[r²SCAN+rVV10] In7SbSe20 (space group P1): V/N = 28.9 Å³/atom
[HSE06, of the electrons alone, at long wavelengths] orthorhombic LaBO3: birefringence Δn = 0.091, refractive index n = 1.842 [lab value: refractive index 1.8 (powder, at 589 nm, least principal value, grain immersion in white light)]
[DFT (r2SCAN)] Sr2LaAu3 (space group Cmmm): magnetic moment per atom = 0.00 μB/atom
[r²SCAN+rVV10] Sn2Te3 (space group Pnma): V/N = 32.8 Å³/atom
[r²SCAN+rVV10] Ga2TeSe2 (space group I4_1md), (211) surface plane (remark: may be polar): specific surface energy = 0.62 J/m²
[HSE06+D3] ZnInGaO4 (space group P2_1/m): magnetic moment per atom = 0.00 μB/atom
[DFT (r2SCAN)] Hf3C2O (space group C2/m), (310) surface plane: specific surface energy = 1.81 J/m²
[r²SCAN+rVV10] Ag3Sn2 (space group Pnma): bulk modulus = 81 GPa
[DFT (r2SCAN)] ordered AgIn0.5Al0.5O2 (space group P-3m1), neutral vacancy on the oxygen sublattice (V_O): M_tot(with vacancy) − M_tot(pristine) = 0.00 μB
[r²SCAN+rVV10] ordered Bi2Te2.5Se0.5 (space group Cm), (40-1) surface plane: specific surface energy = 0.34 J/m²
[DFT (r2SCAN)] ErMo6S8 (space group R-3), (10-11) surface: work function φ = 4.84 eV
[DFT (r2SCAN)] Mn4Co8Ga3Ge (space group R-3m): V/N = 11.4 Å³/atom
[DFT (r2SCAN)] Bi2Al4O9 (space group Pbam), neutral vacancy on the oxygen sublattice (V_O): M_tot(with vacancy) − M_tot(pristine) = 0.00 μB
[r²SCAN+rVV10] Mg5O4(OH)2 (space group R-3m): magnetic moment per atom = 0.00 μB/atom
[DFT (r2SCAN)] Cu2TiS4 (space group Imma): formation energy per atom = -0.77 eV atom⁻¹
[r²SCAN+rVV10] B1 CaO: crystallographic density Dx = 3.41 g/cc, formation energy with respect to competing phases = -976 meV/atom, atomisation energy per atom = 5.81 eV atom⁻¹ [lab value: density 3.3 g/cm³ (298 K), cohesive energy 253.9 kcal/mol (atomization energy per formula unit)]